In3GaAs2Sb2 (space group Cm), +2.4% biaxial strain in the (010) plane, other dimensions held
functional: PET-OMat-S (machine-learned potential)
strain-induced change in total energy: 11.11 meV per atom
average of the two in-plane principal stresses (tension taken as positive): 2.240 GPa

FeCrO4, sheet, +1.5% uniaxial strain in its plane, at right angles to a shortest lattice vector
functional: PBE+U
total magnetic moment per atom: 1.00 μB per atom

PdSn4 (space group Ccce), -1.5% uniaxial strain along [001]
functional: DFT-r2SCAN
computed band gap: 0.00 eV

CaMgGe (space group F-43m)
functional: SevenNet-0 (machine-learned potential)
formation energy from the elements: -0.48 eV atom⁻¹

hcp cobalt (space group P63/mmc), started as P-3m1
functional: RPBE
computed band gap: 0.00 eV
experiment: band gap 0 eV (a metal, no gap)

tetragonal germania, +0.8% biaxial strain in the (001) plane
functional: DFT (LDA)
strain-induced change in total energy: 1.298 meV per atom
average of the two in-plane principal stresses (tension taken as positive): 3.100 GPa

B2NP (space group Amm2)
functional: HSE06@PBE
computed band gap: 1.81 eV

Mg2Zn5O7 (space group R3m)
functional: MACE-MPA-0+D3(BJ) (machine-learned potential)
Hill shear modulus: 42.02 GPa
Young's modulus (Voigt–Reuss–Hill average): 114.2 GPa
elastic modulus C11: 210.5 GPa
elastic modulus C12: 104.7 GPa
elastic modulus C13: 88.44 GPa
elastic modulus C33: 226.1 GPa

VN (space group F-43m)
functional: DFT-PBE
V/N: 10.9 Å³/atom
experiment: VN (Fm-3m): volume 8.82 Å³/atom (293 K, diffraction)

ZrTi2Si3O12 (space group P1)
functional: DFT-PBEsol
V/N: 16.4 Å³/atom

β-gallium(II) selenide (space group P63/mmc)
functional: r2SCAN+D3(BJ)-ATM
Hill shear modulus: 18.71 GPa
Young's modulus (Voigt–Reuss–Hill average): 46.47 GPa
elastic modulus C11: 102.7 GPa
elastic modulus C12: 26.37 GPa
elastic modulus C13: 8.23 GPa

Cs6OCl4 (space group R-3c), -1% uniaxial strain along [0001]
functional: DFT-PBEsol
strain-induced change in total energy: 0.270 meV per atom
applied uniaxial stress (σ > 0 for tension): -0.234 GPa

ordered InCl0.75Br0.25 (space group P4/mmm)
functional: DFT-PBEsol
remark: without LO-TO splitting
ω_max(Γ): 163 cm^-1

Rb2TeCl3I3 (space group R3m), on the lattice of Cs2TeCl3I3
functional: DFT (LDA)
effective mass of electrons: 0.49 mₑ

TiNbO4 (space group Cmmm), +3% biaxial strain in the (001) plane
functional: DFT-PBE
N(E) within ~0.2 eV of E_F: 0.485 states/eV per atom

rocksalt scandium mononitride (space group Fm-3m), at 10 GPa
functional: DFT-PBE
computed band gap: 0.00 eV
experiment: ScN (Fm-3m) at ambient pressure: band gap 0.9 eV

ordered PbS0.5Se0.5 (space group Pmm2)
functional: AM05
formation energy from the elements: -0.61 eV atom⁻¹

MgGeSi2O7 (space group C2)
functional: r2SCAN+D3(BJ)
hole conductivity effective mass (directional harmonic mean): 2.793 mₑ

gallium vanadate (GaVO4) (space group Cmmm)
functional: SCAN
computed band gap: 0.65 eV

NaAg2SbTe4 (space group I-42m)
functional: DFT (LDA)
formation energy from the elements: -0.10 eV atom⁻¹

BFN (Ba2FeNbO6) (space group P4/mmm), +0.75% biaxial strain in the (001) plane
functional: DFT-PBEsol
total magnetic moment per atom: 0.40 μB per atom

BeSiCS, sheet
functional: DFT-PBE
computed minimum vertical band gap: 1.767 eV

MgCdZnO3 (space group P-3m1), +2% biaxial strain in the (11-20) plane
functional: SevenNet-l3i5 (machine-learned potential)
V/N: 11.3 Å³/atom

ordered GaTe0.5Se0.5 (space group R3m)
functional: DFT (LDA)
Hill shear modulus: 17.72 GPa
Young's modulus (Voigt–Reuss–Hill average): 44.48 GPa
elastic modulus C11: 88.94 GPa
elastic modulus C12: 22.26 GPa
elastic modulus C13: 13.56 GPa